First-principles data

Formula	Space group	Case	Method	Remark	Result	experimental value
lithium zinc silicide Li2ZnSi	P63/mmc	-	MS-PBEl	-	electronic DOS in a window of about ±0.2 eV centered on the Fermi energy 0.087 states/eV per atom	-
strontium iridium cobalt silicide Sr2IrCoSi2	P-4m2	neutral iridium antisite on the silicon site, calculated in a cell of 24 atoms	r2SCAN meta-GGA	-	electronic DOS in a window of about ±0.4 eV centered on the Fermi energy 0.619 states/eV per atom	-
ScTiNi4Al2	P4/mmm	In substituting for Al (14-fold site), 1 in 8	r2SCAN+SOC	-	electronic DOS in a window of about ±0.4 eV centered on the Fermi energy 0.637 states/eV per atom	-
indium aluminum nitride In4Al3N7	I-4m2	substitutional titanium impurity at the indium site (site 1 of 2), 12.5% Ti doping	r2SCAN meta-GGA	-	calculated width of the largest electronic gap close to EF 1.436 eV; calculated E_LUMO − E_HOMO 0.000 eV	-
Fe-Al compound Fe5Al8	I-43m	substitutional osmium impurity at the iron site (13-fold site), 1 in every 10 substituted	DFT (PBEsol)	doubtful	net μ_spin per cell 14.27 Bohr magnetons	-
CNNb2	P3m1	neutral missing carbon atom (site 2 of 2), pure-element reservoirs, 32-atom supercell	HSE06 hybrid DFT	doubtful: it includes the strain energy of another functional's geometry	formation energy 1.05 eV	-
Ce2F4Se	R-3m	(10-11) slab, film 3.5 angstroms in thickness	SOGGA	doubtful: it includes the strain energy of another functional's geometry	surface energy σ 0.65 J/m^2	-
titanium tantalum carbide TiTaC	R3m	-	HSE06 hybrid DFT	-	electronic DOS in a window of about ±0.4 eV centered on the Fermi energy 0.445 states/eV per atom	-
AgP2S6V	P2/c	-	optB88-vdW	not the ground state	electronic DOS in a window of about ±0.4 eV centered on the Fermi energy 0.269 states/eV per atom; spin polarization around the Fermi energy 67.84 %; highest spin moment of any atom 1.838 Bohr magnetons	-
hafnium titanium vanadium nitride HfTi3VN5	Cm	-	r2SCAN-L	-	electronic DOS in a window of about ±0.4 eV centered on the Fermi energy 0.426 states/eV per atom	-
As2BaMnO8	C2/m	(1 1 0) slab, film 8.9 angstroms in thickness	HSE06 hybrid DFT	not the ground state	E_vac − E_VBM 7.78 eV	-
C2MoSiTi2	P3m1	substitutional germanium impurity at the silicon site (6-fold site), 1 in every 8 substituted	DFT (PBEsol)	-	electronic DOS in a window of about ±0.4 eV centered on the Fermi energy 0.403 states/eV per atom	-
magnesium cadmium telluride Mg2Cd5Te7	R3m	substitutional arsenic impurity at the tellurium site (site 6 of 7), 1 in every 21 substituted	r2SCAN meta-GGA	-	calculated width of the largest electronic gap close to EF 1.274 eV; calculated E_LUMO − E_HOMO 0.000 eV	-
TaSn3SSe7	P3m1	-	optB88-vdW	-	electronic DOS in a window of about ±0.4 eV centered on the Fermi energy 0.210 states/eV per atom	-
Rh5Ni4	I4/mmm	(101) surface, 9.9 Å film	r2SCAN meta-GGA	-	surface energy σ 2.43 J/m^2	-
fergusonite O4TaY	C2/c	substitutional potassium impurity at the yttrium site, 1 in every 8 substituted	optB88-vdW	-	net μ_spin per cell 2 Bohr magnetons; highest spin moment of any atom 0.495 Bohr magnetons	-
Mg-La-Zn-In compound MgLaZn2In	I-4m2	(1 0 0) slab, film 8.8 angstroms in thickness	rev-vdW-DF2	-	electron work function 3.80 eV	-
Sn2Ge3C	Cm	neutral C vacancy, 30-atom cell, from the pure elements	r2SCAN meta-GGA	-	formation energy -1.36 eV	-
U-Ni-Sn compound U2Ni2Sn	P4/mbm	(1 0 0) slab, film 6.7 angstroms in thickness	PBEsol+SOC	-	net magnetization 0.33 μ_B/atom	-
lanthanum zinc silicide LaZnSi	I-4m2	(1 0 0) slab, film 6.3 angstroms in thickness	r2SCAN meta-GGA	-	surface energy σ 1.33 J/m^2	-
Al2SiTe	I-42d	(1 1 0) slab, film 18.9 angstroms in thickness	HISS	-	calculated electronic band gap 1.37 eV	-
barium niobium oxide BaNb2O6	Pbam	-	HSE12s	-	calculated electronic band gap 4.29 eV	BaNb2O6 (C2221): band gap = 3.77 eV (powder, diffuse reflectance)
La-Rh-Co compound La6RhCo2	P-31m	(11-20) slab, film 13.9 angstroms in thickness	r2SCAN meta-GGA	-	electronic DOS in a window of about ±0.2 eV centered on the Fermi energy 0.957 states/eV per atom	-
ordered RhPSe0.25S0.75	R3	-	DFT (PBEsol)	-	E_f -0.79 eV/atom	-
mercury zinc telluride HgZn2Te3	Imm2	(0 1 0) slab, film 19.7 angstroms in thickness	DFT-LDA	-	EA 4.51 eV	-
Zr4C2SbS	P-6m2	Sc substituting for Zr (site 1 of 2), 1 in 16	DFT-LDA	-	electronic DOS in a window of about ±0.4 eV centered on the Fermi energy 0.400 states/eV per atom	-
tantalum molybdenum nitride TaMoN	P4/nmm	substitutional selenium impurity at the nitrogen site, 6.25% Se doping	mBEEF	-	electronic DOS in a window of about ±0.4 eV centered on the Fermi energy 0.291 states/eV per atom	-
Rh-Pd-Zn-Ga compound RhPdZnGa	P4mm	(1 1 0) slab, film 10.7 angstroms in thickness	SevenNet-l3i5 (machine-learned potential)	-	surface energy σ 1.13 J/m^2	-
lanthanum palladium selenide LaPd4Se2	P42/mnm	substitutional potassium impurity at the lanthanum site, 1 in every 4 substituted	SCAN+rVV10	-	electronic DOS in a window of about ±0.4 eV centered on the Fermi energy 0.511 states/eV per atom	-
nickel aluminum germanide Ni5Al2Ge	C2/m	substitutional copper impurity at the aluminum site, 1 in every 8 substituted	HSE06 hybrid DFT	-	energy of substitution 0.97 eV	-
Y2Ni3	Cmce	-	DFT (PBEsol)	without LO-TO splitting	highest phonon wavenumber at q = 0 (without LO–TO splitting) 281 cm-1	-
SiTe	Cmc21	ultrathin sheet, 2 layers thick	DFT-LDA	-	calculated electronic band gap 0.51 eV	bulk SiTe (amorphous): optical gap = 1.24 eV (mobility edge to mobility edge transition, pump-probe reflectivity)